crystal; symmetry; case; functional; remark; result; experiment
ordered PbS0.5Se0.5; R-3m, rhombohedral; -; MACE-MPA-0 (machine-learned potential); -; minimum optical phonon frequency ω_min at the Γ point (imaginary modes negative) 37.57 cm⁻¹; -
hcp ruthenium; P63/mmc, hexagonal; -; rSCAN; -; "density of states within about 0.2 eV of the Fermi energy 0.793 states/eV per atom; mean Fermi speed 6.944 10⁵ m/s"; -
zirconium silicate; F-43m, cubic; -0.5% (110) biaxial strain; DFT-r2SCAN; without LO-TO splitting; highest Γ-point phonon frequency 1073 cm⁻¹; unstrained ZrSiO4 (zircon, tetragonal, I41/amd): highest zone-centre phonon = 1008 cm⁻¹ (Raman spectroscopy)
ordered Sr0.5Ca0.5Mo0.5W0.5O4; I-4, tetragonal; -; HSE06@PBE; -; calculated lowest direct band-gap energy E_dir 5.527 eV; -
YAl2N3; P-3m1; -; PET-OMAD-S (machine-learned potential); -; ΔEf -1.33 eV per atom; -
ordered Ge0.25Si0.75O2; C2/m, monoclinic; at 6 GPa; DFT-r2SCAN; -; average electron effective mass 0.48 m_e; -
tin monoxide; Pmn21, orthorhombic; -; PBE+D3(BJ); -; "lattice parameter along the a axis 3.351 Å; b 5.724 Å; unit cell dimension c 3.867 Å; density 6.032 g/cc; ⟨dNN⟩ 2.153 Å; d_min(Sn–first shell) 2.153 Å"; SnO (P4/nmm): density = 6.45 g/cm³ (given as specific gravity)
Sc3AlN4; P4/mmm; +2.4% uniaxial strain along [110]; BLYP; -; cell volume per atom 11.3 A^3/atom; -
ordered W0.5Mo0.5S2; P-6m2, hexagonal; +1.5% (0001) biaxial strain; GLLB-SC; -; calculated band gap 0.96 eV; unstrained W0.5Mo0.5S2 (alloy, P63/mmc): band gap = 1.4 eV (photoluminescence at ambient conditions)
tetragonal NbRu; -; -; PET-MAD-S 1.6 (machine-learned potential); doubtful: it relaxed to a cell whose proportions differ from the given one's by over 8%; cell volume per atom 15.9 A^3/atom; volume = 15.21 Å³/atom (diffraction)
Mo2STe3; P3m1; +1% biaxial strain in the (0001) plane; rev-vdW-DF2; -; ε⊥ (normal to the (0001) plane) -0.484 %; -
Ag2Mg; C2/c, monoclinic; -; DFT-PBE; -; shortest Ag nearest-neighbor distance 2.866 Å; -
B2LaO6Sc; R-3, rhombohedral; +1.5% [11-20] uniaxial strain; DFT-r2SCAN; doubtful; average electron effective mass 3.31 m_e; -
magnesium tin nitride; P3m1, trigonal; -; WC; -; calculated band gap 0.00 eV; MgSnN2 (alloy, Fm-3m): band gap = 2.3 eV
S5TaV; I4mm, tetragonal; -; DFT-PBE; -; "lattice parameter along the a axis 6.329 Å; unit cell dimension c 11.19 Å; density 2.907 g/cc; ⟨dNN⟩ 2.240 Å; d_min(V–first shell) 2.192 Å; distance from V to its farthest first-shell neighbor 2.258 Å"; -
h-scandium nitride; P63/mmc, hexagonal; -; DFT-PBEsol; -; minimum optical phonon frequency ω_min at the Γ point (imaginary modes negative) 244.0 cm⁻¹; -
TiTa4VC4; C2/m; -1% biaxial strain in the (001) plane; PET-OMat-S (machine-learned potential); -; "strain energy Es 3.716 meV per atom; direction-averaged in-plane stress σip (positive for tension) -4.880 GPa"; -
titanium orthosilicate; P63mc, hexagonal; -0.5% (0001) biaxial strain; DFT-PBEsol; -; cell volume per atom 20.7 A^3/atom; -
In3GaSe3S; P3m1; +1% biaxial strain in the (0001) plane; GW (G₀W₀@PBEsol); -; calculated band gap 0.83 eV; -
Ba2ZrSnO6; Cmmm; on the lattice of Pb2ZrSnO6; LAK; -; calculated lowest direct band-gap energy E_dir 4.899 eV; unstrained BaZr0.5Sn0.5O3 (alloy, Pm-3m): band gap = 4.2 eV (UV-vis diffuse reflectance at room temperature)
Br3HgRb; Pm-3m, cubic; -; TPSS; -; ΔEf -1.04 eV per atom; -
CdMnSe2; C2/m, monoclinic; +1% (010) biaxial strain; optB88-vdW; -; max. atomic spin moment ms 4.133 μ_B; -
ordered Si0.125Ge0.875; P-43m, cubic; -; GFN1-xTB (tight binding); -; cell volume per atom 24.0 A^3/atom; -
ordered WSe1.5Te0.5; P-3m1, trigonal; -; PBE+D3(BJ); -; average electron effective mass 0.49 m_e; -